Calculated properties

- CuAuNiSn2 [P3m1, #156]: r²SCAN volume 17.6 Å3/atom
- ordered TiTa0.5Nb0.5Bi [P2_1/m, #11], superlattice period 2 + 2: r²SCAN (remark: doubtful: the average over energy may be far from the value at the Fermi level itself, and can even change the other way) electronic DOS in a window of about ±0.4 eV centered on the Fermi energy 0.633 states/eV per atom
- LaCmCl6 [P-6]: r²SCAN highest spin magnetic moment among all atomic sites 6.525 μ_B
- TaNb [R-3m]: GGA-PBEsol volume 18.1 Å3/atom
- W2B [I4/mcm, #140]: HSE calculated electronic band gap 0.00 eV [expt.: band gap = 0 eV (a metal, no gap)]
- Ti3In [Pmmn, #59]: r²SCAN unit-cell parameter a 4.789 Å, lattice constant b 5.710 Å, c lattice constant 5.279 Å, crystal density 5.946 g/cm^3, avg. NN distance r_NN 2.837 Å, average distance between In and its 12 nearest neighbours 2.954 Å
- Mg2CrMoN4 [P-3m1, #164], superlattice period 2 + 2: PBEsol+DMFT largest paramagnetic-state d-shell local moment at long times 0.168 μ_B, maximum instantaneous local moment of a d shell 1.872 μ_B, quasiparticle mass enhancement factor m*/m_b 1.361
- ordered Mg0.5Cd0.5Sc2O [R-3m, #166], superlattice period 2 + 2: GGA-PBEsol volume 16.5 Å3/atom